DFT results

At the LDA level, the Zn_Ga defect (5-fold site) in Ga₃PtY (I4̄m2) (1-in-15 replacement) (remark: doubtful: it includes the strain energy of another functional's geometry) shows a substitution energy E_sub of 0.39 eV.
At the r2SCAN level, the GaIn₂P₃(010) surface (Imm2) (18.2 Å thick layer) shows a surface energy per unit area of 0.76 J/m².
According to HSE06@PBE, the ordered In₀.₅Ga₀.₅S(100) surface (Pmn2₁) (5.7 Å thick layer) has a computed bandgap of 1.66 eV.
At the HSE06@PBE level, the wurtzite GeC(101̄0) surface (8.4 Å thick hydrogen-passivated film) shows a computed bandgap of 3.60 eV.
Experiment gives RuB2 (Pmmn) a volume of 8.97 Å³/atom (diffraction). At the PET-OMAD-S (machine-learned potential) level, RuB2 (Pmmn) shows a V/N of 8.8 A^3/atom.
According to LDA, PbSnSTe (R3m) has a V/N of 27.3 A^3/atom.
According to PET-OMAD-S+D3(BJ) (machine-learned potential), a sheet of Sb2STe2 (R3m) (1 layer) has a cleavage energy of 0.77 J/m².
At the SevenNet-l3i5 (machine-learned potential) level, the neutral Vac_N defect in willemite-II Si₃N₄ (supercell of 56 atoms, under nitrogen-rich conditions) shows a formation enthalpy of 5.23 eV.